Computed values

Compound, Symmetry, System, Theory, Remark, Result, observed
intermetallic ZrAuCu₄, "F4̄3m, No. 216", (111) plane strained biaxially by +0.8%, r²SCAN, without LO-TO splitting, highest zone-center phonon frequency 322 cm-1, -
CdI2-type vanadium ditelluride, -, (0001) plane strained biaxially by -1.5%, PBEsol+DMFT, -, largest lasting moment of a d shell in the paramagnet 0.996 μB; largest instantaneous moment of a d shell 2.133 μB; mass enhancement of the quasiparticles 1.962, -
LuScIn, P4/nmm, -, r²SCAN, -, density 7.190 g/cm³; mean distance to the nearest neighbour 3.072 Å; lattice constant a 4.386 Å; lattice constant c 8.038 Å; mean distance from the Lu site to its 9 nearest neighbours 3.339 Å, -
In₃AsSb₂, "Imm2, No. 44", -, r²SCAN, -, formation energy -0.3 eV/atom, -
cadmium lead telluride (CdPb₄Te₅), "I4/mmm, No. 139", -, PET-OMat-S (machine-learned potential), -, elastic constant C44 9.72 GPa; Poisson's ratio (Hill average) 0.304; longitudinal speed of sound in a polycrystal 2.850 km/s; transverse speed of sound in a polycrystal 1.513 km/s; elastic Debye temperature 155.1 K, -
Zr2Al, I4/mcm, +4.5% uniaxial strain along [100], HSE06, -, "density of states within about 0.2 eV of the Fermi level 0.851 states/eV per atom; energy relative to the unstrained cell 12.38 meV/atom; uniaxial stress, positive in tension 4.628 GPa", -
niobium tungsten vanadium carbide (NbWVC₃), "Amm2, No. 38", -, r²SCAN, -, density 9.652 g/cm³; mean distance to the nearest neighbour 2.176 Å; lattice constant a 2.798 Å; lattice constant b 2.935 Å; lattice constant c 15.24 Å; mean distance from the V site to its 6 nearest neighbours 2.160 Å, -
D022 VPd3, I4/mmm, +3% shear strain between [100] and [001], WC, -, density of states within about 0.2 eV of the Fermi level 0.846 states/eV per atom; mean Fermi velocity 2.863 10⁵ m/s; spin polarisation near the Fermi level 30.11 %; largest spin moment on one atom 0.503 μB, -
AgIn, P4/nmm, -, LAK, -, volume 23 Å³/atom, -
intermetallic Ba₂SrCaCu, "P4/mmm, No. 123", -, r²SCAN+SOC, -, volume 48 Å³/atom, -
intermetallic NiCu, "Pm3̄m, No. 221", -, PBEsol, -, formation energy 0.1 eV/atom, -
NbRuPtCu, Pmmm, -, vdW-DF2, -, volume 16 Å³/atom, -
intermetallic Pd₃Al, "Immm, No. 71", -, PBEsol, -, density of states within about 0.4 eV of the Fermi level 0.600 states/eV per atom; highest zone-centre vibration of the computed cell 242.4 cm⁻¹, -
ordered CaHf₀.₅Zr₀.₅Sb₀.₅P₁.₅, "Pm, No. 6", -, r²SCAN, -, formation energy -1.3 eV/atom, -
Ag2Au, Immm, -, r²SCAN, -, formation energy -0.1 eV/atom, -
rock-salt AgCl, Fm-3m, -, r²SCAN, -, shear modulus (Hill average) 7.99 GPa; Young's modulus (Hill average) 22.79 GPa; elastic constant C11 70.70 GPa; elastic constant C12 41.34 GPa; elastic constant C44 5.19 GPa; Poisson's ratio (Hill average) 0.426, "shear modulus 8.03 GPa (isotropic average of measured elastic constants), Young's modulus 20 GPa, C11 59.65 GPa (single crystal, 300 K), C12 36.2 GPa (NaCl type, single crystal, 298 K), C44 6.2 GPa (295 K), Poisson's ratio 0.41 (cerargyrite)"
Ba₃In₂O₅Se, "P4/mmm, No. 123", -, PBEsol, -, elastic Debye temperature 292.2 K, -
intermetallic TaTiMo₂, "Cmmm, No. 65", -, EAM (force field), -, lowest optical phonon at the zone centre (negative if imaginary) 83.74 cm⁻¹, -
strontium indium tantalum oxide (Sr₂InTaO₆), "Fm3̄m, No. 225", lattice parameters set to Sr₂FeTaO₆ values, PBEsol, -, lowest optical phonon at the zone centre (negative if imaginary) -213.6 cm⁻¹, -
lanthanum scandium lutetium oxide (LaSc₂LuO₆), "P3m1, No. 156", -, mTASK, -, hole mass (harmonic mean over directions) 1.629 m_e, -
Zr₃Se₅Te, "P3m1, No. 156", -, PET-MAD-S 1.6 (machine-learned potential), doubtful: it includes the strain energy of another functional's geometry, formation energy -1.5 eV/atom, -
KCuGaBO4, I-4, -, HSE06, -, lowest optical phonon at the zone centre (negative if imaginary) 72.71 cm⁻¹, -
intermetallic Co₄NiPtGa₆, "I4/mmm, No. 139", -, r²SCAN+SOC, -, volume 12 Å³/atom, -
Ga₅AlP₄As₂, "P3m1, No. 156", -, LDA (VWN), -, calculated smallest direct gap 0.746 eV, -
LiSrTlCl6, P312, -, r²SCAN+D4, -, lowest optical phonon at the zone centre (negative if imaginary) 10.13 cm⁻¹; mean electronic relative permittivity 3.209; long-wavelength refractive index (mean over directions) 1.791, -
TiNbSiC, "P6̄m2, No. 187", -, HSE06, -, volume 13 Å³/atom, -
intermetallic Hf₃Au₆Zn₂Ga, "Immm, No. 71", -, OFR2, -, density of states within about 0.4 eV of the Fermi level 0.330 states/eV per atom, -
intermetallic Fe₅Co, "P6̄2m, No. 189", -, TASK, -, density of states within about 0.4 eV of the Fermi level 1.294 states/eV per atom, -
intermetallic Pd₃Cu, "Pmm2, No. 25", -, r²SCAN, -, density of states within about 0.2 eV of the Fermi level 1.376 states/eV per atom; mean Fermi velocity 2.479 10⁵ m/s; shear modulus (Hill average) 45.87 GPa; Young's modulus (Hill average) 126.7 GPa; Poisson's ratio (Hill average) 0.381; longitudinal speed of sound in a polycrystal 4.621 km/s, -
SrAg2Au2, I4/mmm, -, PBEsol+D3, doubtful: it includes the strain energy of another functional's geometry, formation energy -0.3 eV/atom, -
ordered Ga₀.₄Al₀.₆N, "R3m, No. 160", -, PET-OMat-S+D3(BJ) (machine-learned potential), -, formation energy -1.2 eV/atom, -
ScBiSb2Se2Te4, Pm, -, optB88-vdW, doubtful: it includes the strain energy of another functional's geometry, formation energy -0.5 eV/atom, -